DFT results

Within DFT-PBE, ordered Si0.5Sn0.5 (Pm, no. 6) is found to have a volume of 27.8 Å³ per atom.

ordered BiSbSe1.5Te1.5 (R3m, no. 160) (+1% uniaxial strain along [1-100]) was studied in SevenNet-l3i5+D3(BJ) (machine-learned potential), where its volume equals 29.7 Å³ per atom.

Within DFT-PBEsol, 2H-Si0.5Ge0.5 is found to have a volume of 21.2 Å³ per atom.

NbSn3Se8 (P-6m2) (+1.2% uniaxial strain along [11-20]) was studied in PBE+D3(BJ), where its volume equals 23.5 Å³ per atom.

Bi2 Cr2 Cs2 O7 (C2/m, no. 12) was studied in PBE+U, where its volume equals 22.8 Å³ per atom.

Within MACE-MPA-0 (machine-learned potential), Co3 La2 (Cmce, no. 64) (+2% biaxial strain in the (001) plane) is found to have a volume of 19.5 Å³ per atom. Experimentally, unstrained Co3 La2 (Cmce) has a volume of 19.59 Å³/atom (diffraction).

Within RPBE, Mg2STe (R3m) is found to have a volume of 29.8 Å³ per atom.

Co3 Ge1 Ir1 Si3 (R3, no. 146) (at 7.5 GPa) was studied in DFT-PBEsol, where its volume equals 11.3 Å³ per atom.

Within SevenNet-0 (machine-learned potential), TiSe (Pnma) (+1.6% uniaxial strain along [100]) is found to have a volume of 17.6 Å³ per atom. In experiments on unstrained TiSe (Pnma), the volume is 17.56 Å³/atom (diffraction).

Br2 P1 Pb2 Rb1 (P-6m2, no. 187) was studied in DFT-PBEsol, where its volume equals 31.3 Å³ per atom.

Eu12Fe6Au (Im-3) was studied in PBE+U, where its volume equals 30.5 Å³ per atom.

GeYSbS4 (I-4m2) (at 3 GPa) was studied in PET-MAD-S 1.6 (machine-learned potential), where its volume equals 22.4 Å³ per atom.

Within EAM (force field), C15b ZrNi5 (-1.2% biaxial strain in the (111) plane) is found to have a volume of 12.0 Å³ per atom.

Fe6 Pd5 Pt1 (P4/mmm, no. 123) was studied in DFT-PBE, where its volume equals 13.8 Å³ per atom.

Within MACE-MPA-0 (machine-learned potential), Ag1 Cu2 Sn1 (Fm-3m, no. 225) (+1.5% biaxial strain in the (001) plane) is found to have a volume of 16.1 Å³ per atom.

Within DFT-PBEsol, Ge2 N2 O1 (Cmc21, no. 36) is found to have a volume of 13.9 Å³ per atom. Measurements on it find a volume of 13.68 Å³/atom (diffraction).